Q: What does RPBE give for γ-TaNO (-1.6% strain applied along the [100] axis)?
A: The calculated smallest direct gap is 2.509 eV.
Measurements on unstrained TaNO (C2/m) find a smallest direct gap of 2.59 eV (powder, optical).

Task: estimate the PBE+D3(BJ) result for Al1 Ga1 N1 Sb1 (Pmm2).
Answer: density of states within about 0.2 eV of the Fermi level 0.299 states/eV per atom and mean Fermi velocity 7.625 10⁵ m/s

Task: estimate the DFT (LDA) result for MgFeO3 (R-3).
Answer: net moment 0.40 μB/atom

Q: What does PET-MAD-S 1.6 (machine-learned potential) give for Ba2Hf2N3F3 (P4mm) (remark: doubtful: it relaxed to a cell whose proportions differ from the given one's by over 8%)?
A: The shear modulus (Hill average) is 51.97 GPa, the Young's modulus (Hill average) is 128.2 GPa, the Poisson's ratio (Hill average) is 0.233, the longitudinal speed of sound in a polycrystal is 4.475 km/s, the transverse speed of sound in a polycrystal is 2.640 km/s and the elastic Debye temperature is 343.7 K.